| Formula | Symmetry | System | experimental value | Method | Remark | Result |
|---|---|---|---|---|---|---|
| AgBiP2S6 | P-1 | - | a = 6.383, b = 7.144, c = 9.537 Å (single crystal, 298 K, single-crystal X-ray diffraction, on the paper's own axes) | r2SCAN0 | - | lattice constant a 6.438 Å; lattice constant b 7.367 Å; lattice constant c 9.796 Å; cell angle α 94.06 degrees; cell angle β 90.11 degrees; cell angle γ 95.97 degrees |
| LiBO2 | P21/c | - | a = 5.853, b = 4.346 Å (monoclinic, infinite BO2 chains, single crystal, P2_1/c setting, single-crystal XRD, on the paper's own axes) | DFT (PBEsol) | - | lattice constant a 5.793 Å; lattice constant b 4.362 Å; lattice constant c 6.470 Å; cell angle β 113.53 degrees |
| R-phase BiFeO3 | - | - | ordered moment = 3.75 μB (R3c, for Fe) | r2SCAN0 | - | spin moment of Fe 4.01 μB |
| TlHgCl3 | Pnma | - | - | revTPSS | - | volume 29 Å³ per atom |
| Heusler Pd2TiIn | - | - | - | rev-vdW-DF2 | - | formation energy -0.6 eV per atom |
| zircon-type YbVO4 | - | - | volume = 12.87 Å³/atom (diffraction) | HSE06+D3 | - | volume 13 Å³ per atom |
| zircon-type TbVO4 | - | - | bulk modulus = 122 GPa (zircon, powder, 300 K, high-pressure synchrotron XRD) | r2SCAN meta-GGA | - | bulk modulus 142 GPa |
| antifluorite Li2Se | Fm-3m | - | - | r2SCANh | - | theoretical least direct gap 4.63 eV |
| phenacite-type Li2MoO4 | - | structure relaxed with r2SCAN+rVV10 | - | r2SCAN meta-GGA | of the electrons alone, at long wavelengths | refractive index 1.68; birefringence 0.00237 |
| Cs2W3O9(TeO3) | P63 | - | - | HSE06, corrected for spin-orbit coupling | - | formation energy -2.0 eV per atom |
| B2 RhGa | Pm-3m | - | volume = 13.55 Å³/atom (diffraction) | MS2 | - | volume 13 Å³ per atom |
| Na3WO4Cl | P4/nmm | - | - | vdW-DF-cx | - | theoretical least direct gap 4.76 eV |
| ilmenite CoTiO3 | - | - | - | r2SCAN+U | the highest of several in any direction; with HSE06's ε∞ | LO phonon at Γ 774 cm⁻¹ |
| CeRu4P12 | Im-3 | on the r2SCAN structure | band gap = 0.08 eV (filled skutterudite, NMR) | B3LYP | - | theoretical least direct gap 0.73 eV |
| hexagonal close-packed Zn | - | - | longitudinal speed of sound = 4.07 km/s, transverse speed of sound = 2400 m/s, Debye temperature = 305 K (from elastic constants, from sound velocities) | vdW-DF-cx | - | longitudinal speed of sound 4.27 km/s; transverse speed of sound 2.43 km/s; Debye temperature 319 K |
| CdCl2-type NiI2 | - | - | formation enthalpy = -96.65 kJ/mol (298 K) | HSE06, corrected for spin-orbit coupling | - | formation energy -0.6 eV per atom |
| Ruddlesden-Popper Ba2ZrS4 | - | - | a = 4.854, c = 15.911 Å (single crystal, 100 K, single-crystal X-ray diffraction) | DFT (PBE) | - | lattice constant a 4.996 Å; lattice constant c 15.806 Å |
| KTaO3 | Pm-3m | structure from r2SCAN relaxation | smallest direct gap = 4.35 eV (single crystal, spectroscopic ellipsometry) | GLLB-SC | - | theoretical least direct gap 4.97 eV |
| KB3O5 | P21/c | - | - | DFT (PBEsol) | - | lattice constant a 9.331 Å; lattice constant b 6.668 Å; lattice constant c 21.142 Å; cell angle β 94.14 degrees |
| ScAg2 | I4/mmm | - | - | SCAN | - | formation energy -0.4 eV per atom |
| rock-salt BaTe | Fm-3m | structure relaxed with r2SCAN+rVV10 | - | DD-RSH-CAM with spin-orbit coupling | - | theoretical band gap 2.5 eV |
| L12 Ni3Al | - | - | - | rVV10 | - | volume 12 Å³ per atom |
| NaBH4 | P42/nmc | - | - | vdW-DF2 | - | volume 9 Å³ per atom |
| YB4 | P4/mbm | - | formation enthalpy = -261.7 kJ/mol (UB4 type, 298 K, reaction calorimetry with Pt) | r2SCAN+rVV10 | - | formation energy -0.7 eV per atom |
| 1T-VCl2 | - | - | - | HSE06 hybrid DFT | - | spin moment of V 2.49 μB |
| tetragonal PdS | - | - | volume = 17.08 Å³/atom (diffraction) | PET-MAD (a learned potential that was trained on r2SCAN), at its own relaxed structure and not DFT's | - | volume 17 Å³ per atom |
| Ba3MgTa2O9 | P-3m1 | - | - | HSE06+D3 | - | electronic permittivity 4.10 |
| KNbO3 | Pm-3m | - | a = 4.02 Å (E2_1 (perovskite type)) | revTPSS | - | lattice constant a 4.011 Å |
| CaFe4Sb12 | Im-3 | - | - | r2SCAN+D4 | in its own antiferromagnetic order | net magnetic moment 0.0 μB per atom |
| Cu2ZnGeSe4 | I-4 | - | a = 5.61 Å (X-ray diffraction) | revTPSS | - | lattice constant a 5.601 Å; lattice constant c 11.113 Å |
| MoBr3 | Pmmn | - | a = 6.06, b = 11.423, c = 6.595 Å (diffraction, on the paper's own axes) | rVV10 | - | lattice constant a 6.137 Å; lattice constant b 11.397 Å; lattice constant c 6.585 Å |
| wolframite-type MnWO4 | - | - | volume = 11.53 Å³/atom (diffraction) | revTPSS | - | volume 11 Å³ per atom |